Calculated properties

Ag2PbHgBr6 [R3]
functional: r2SCAN+rVV10
volume: 29.4 Å³ per atom

NiZr3S6 [R-3]
functional: r2SCAN meta-GGA
volume: 19.7 Å³ per atom

Ti2AlB6 [P6/mmm]
functional: r2SCAN meta-GGA
volume: 8.4 Å³ per atom

Rb3MnO4 [C2]
functional: r2SCAN+U
volume: 20.8 Å³ per atom

Li2CaGeBr6 [C2/c]
functional: r2SCAN+rVV10
volume: 28.6 Å³ per atom

Ba3Zn5 [C2/m]
functional: r2SCAN meta-GGA
volume: 28.5 Å³ per atom

Sc3In2Se6 [C2/m]
functional: r2SCAN+rVV10
volume: 25.2 Å³ per atom

MgTi3Pt4 [Pmma]
functional: r2SCAN meta-GGA
volume: 15.5 Å³ per atom

Rb2AuInI6 [P1]
functional: r2SCAN+rVV10
volume: 43.7 Å³ per atom

SrCoCl4 [I4_1/a]
functional: r2SCAN+U+rVV10
volume: 25.0 Å³ per atom

Cs4Cu6S5 [P31m]
functional: r2SCAN+rVV10
volume: 30.7 Å³ per atom

Cs2PaCl6 [P-3m1]
functional: r2SCAN+rVV10
volume: 32.1 Å³ per atom

Ti3VTe6 [R-3]
functional: r2SCAN+rVV10
volume: 25.4 Å³ per atom

NbRuPdPt [Pmmm]
functional: r2SCAN meta-GGA
volume: 15.0 Å³ per atom

LiAg3HfS4 [P-43m]
functional: r2SCAN meta-GGA
volume: 24.1 Å³ per atom

Zr2MnFe3 [R-3m]
functional: r2SCAN meta-GGA
volume: 15.1 Å³ per atom

Sr3Cd8Ge4 [I4/mmm]
functional: r2SCAN meta-GGA
volume: 24.4 Å³ per atom

HgCoPu2O8 [Cmmm]
functional: r2SCAN+U
volume: 13.4 Å³ per atom

LuPtGa [Pnma]
functional: r2SCAN meta-GGA
volume: 18.5 Å³ per atom

Fr4BeBi2 [R-3m]
functional: r2SCAN+rVV10
volume: 53.4 Å³ per atom

CaPdVO5 [P-1]
functional: r2SCAN meta-GGA
volume: 12.7 Å³ per atom

Sc6GeP2Se3 [C2/m]
functional: r2SCAN meta-GGA
volume: 20.0 Å³ per atom

Cs2BaCd2S4 [C2/m]
functional: r2SCAN+rVV10
volume: 31.5 Å³ per atom

UHO [F-43m]
functional: r2SCAN meta-GGA
volume: 13.6 Å³ per atom

CuSb2F8 [C2/m]
functional: r2SCAN+rVV10
volume: 15.0 Å³ per atom

Sc(HCO2)3 [R-3c]
functional: r2SCAN+rVV10
volume: 10.8 Å³ per atom
experiment: volume = 11.48 Å³/atom (293 K, diffraction)

LaNi9Si2 [I4_1/amd]
functional: r2SCAN meta-GGA
volume: 12.3 Å³ per atom

Bi3(O2)(PO4)3 [C2]
functional: r2SCAN meta-GGA
volume: 14.0 Å³ per atom

Ca2CuZn3Ga4 [P-4m2]
functional: r2SCAN meta-GGA
volume: 18.5 Å³ per atom

TlNiPuS3 [Cmcm]
functional: r2SCAN meta-GGA
volume: 23.7 Å³ per atom

Ca2NiIn3 [Pmm2]
functional: r2SCAN meta-GGA
volume: 24.6 Å³ per atom

Zr2B [R3m]
functional: r2SCAN meta-GGA
volume: 17.1 Å³ per atom